FeNi3 (space group Cmmm) by DFT (PBEsol) -> density of states within about 0.2 eV of the Fermi level 1.058 states/eV per atom, mean Fermi velocity 2.750 10⁵ m/s, spin polarisation near the Fermi level -69.20 %, largest spin moment on one atom 2.632 μB, Drude plasma energy (mean over directions) 6.150 eV, resistivity times mean free path, ρλ (mean over directions) 6.414 10⁻¹⁶ Ω m²; vs measured: FeNi3 (phase not stated): ordered moment 2.91 μB (for Fe)
RuMoCN (space group P-6m2), at 6 GPa by MACE-MPA-0 (machine-learned potential) -> volume 10 Å³/atom
Sr2ZrTiO6 (space group Amm2), started as Amm2 by rigid-ion Morse (force field) (remark: doubtful) -> volume 13 Å³/atom
MnP-type CrP (space group Pnma), -0.75% biaxial strain in the (001) plane by PET-OMat-S (machine-learned potential) -> energy relative to the unstrained cell 1.410 meV/atom, mean in-plane stress, positive in tension -2.556 GPa
spinel MgGa2O4 (space group Fd-3m), +1.5% biaxial strain in the (001) plane by PET-MAD-S 1.6+D3(BJ) (machine-learned potential) -> volume 10 Å³/atom
ScBi2GaO6 (space group R-3), -1% biaxial strain in the (0001) plane by DFT-LDA -> hole mass (harmonic mean over directions) 1.565 m_e
TeGeO4 (space group Cmmm) by DFT (PBEsol) -> volume 12 Å³/atom
MgCd4ZnTe6 (space group Cm) by PET-MAD-S 1.6+D3(BJ) (machine-learned potential) -> lowest optical phonon at the zone centre (negative if imaginary) 28.24 cm⁻¹
WSeTe, free-standing 2D crystal by DFT (PBEsol) (remark: doubtful) -> ionization energy 4.7 eV
AuBiH4 (space group Cmmm) by PBE+D3(BJ) -> density of states within about 0.2 eV of the Fermi level 0.218 states/eV per atom
KBiTe2 (space group R-3m), -0.8% biaxial strain in the (0001) plane by DFT (PBE) -> mean electron mass 0.15 m_e
Li2VNbO6 (space group Fm-3m) by r2SCAN meta-GGA -> volume 11 Å³/atom
HfZr3O8 (space group C222), -1.5% biaxial strain in the (100) plane by DFT-LDA -> longest distance from Zr to its first shell of neighbours 2.122 Å, strain normal to the (100) plane 1.941 %
InBNAs (space group P-6m2) by PBE+D4 (remark: without LO-TO splitting) -> top optical phonon 719 cm-1
alpha-MoO3 (space group Pnma), +5.4% shear strain between [010] and [100] by PBE0@PBE -> theoretical smallest direct gap 4.947 eV; vs measured: MoO3 (orthorhombic alpha-MoO3, Pnma): smallest direct gap 3.2 eV (nanostructure, diffuse reflectance spectroscopy)
TiNb5W2C4 (space group Pm) by AM05 -> density of states within about 0.4 eV of the Fermi level 0.428 states/eV per atom
InBr3 (space group R-3c) by revTPSS -> mean electron mass 0.31 m_e
ScGaAl2N4 (space group P-42m) by DFT (PBEsol) -> bulk modulus 180 GPa
FeSb2S4 (space group Pnma), at 3 GPa by DFT (PBEsol) (remark: doubtful) -> longest distance from Fe to its first shell of neighbours 2.312 Å, change in volume -4.252 %
BaSrTiSnO6 (space group F-43m), -4.5% biaxial strain in the (001) plane by DFT-LDA -> density 6.851 g/cm³, mean distance to the nearest neighbour 2.057 Å, shortest distance from Ba to its first shell of neighbours 2.684 Å, longest distance from Ba to its first shell of neighbours 2.795 Å, strain normal to the (001) plane 3.251 %
Ga2S3 (space group P-3m1) by PBE+D3(BJ) -> density 4.136 g/cm³, mean distance to the nearest neighbour 2.402 Å, lattice constant a 3.529 Å, lattice constant c 8.771 Å, mean distance from the Ga site to its 6 nearest neighbours 2.494 Å; vs measured: Ga2S3 (α, monoclinic, Cc): density 3.74 g/cm³
Si2N2O (space group Cmc2_1) by DFT (PBEsol) -> shear modulus (Hill average) 92.76 GPa, Young's modulus (Hill average) 223.3 GPa; vs measured: shear modulus 100 GPa (ceramic, 99.6% dense), Young's modulus 220 GPa (ceramic, hot-pressed)
NaLiTe (space group P4/nmm) by DFT (PBE) -> mean electron mass 0.20 m_e
BaAl2B2O7 (space group R32) by r2SCAN meta-GGA -> volume 15 Å³/atom
Sn3SiC4 (space group P-43m), +0.75% biaxial strain in the (001) plane by DFT (PBEsol) -> volume 14 Å³/atom
LiCu4BiO4 (space group C2), -1% biaxial strain in the (001) plane by DFT (PBEsol) -> lattice constant a 7.776 Å, lattice constant b 7.917 Å, lattice constant c 5.551 Å, density 6.792 g/cm³, mean distance to the nearest neighbour 1.883 Å, shortest distance from Li to its first shell of neighbours 1.956 Å
RbN2 (space group I4/mmm) by DFT (PBEsol) -> density 3.006 g/cm³, mean distance to the nearest neighbour 1.726 Å, lattice constant a 4.283 Å, lattice constant c 6.836 Å, mean distance from the Rb site to its 10 nearest neighbours 3.034 Å
Y2ScInN4 (space group C2/m), +1.2% uniaxial strain along [001] by DFT-LDA -> volume 13 Å³/atom
zinc blende InP (space group F-43m), -2.25% uniaxial strain along [110] by optB88-vdW -> energy relative to the unstrained cell 3.502 meV/atom, uniaxial stress, positive in tension -1.883 GPa
Pb2ZrNbO6 (space group P4/mmm), at 4 GPa by DFT-LDA -> density of states within about 0.2 eV of the Fermi level 0.409 states/eV per atom
Ge4SSe3 (space group Cc) by rev-vdW-DF2 -> energy of formation -0.3 eV/atom
GaGe2SbTe5 (space group P3m1), +1.5% biaxial strain in the (0001) plane by LAK (remark: doubtful) -> density of states within about 0.2 eV of the Fermi level 0.202 states/eV per atom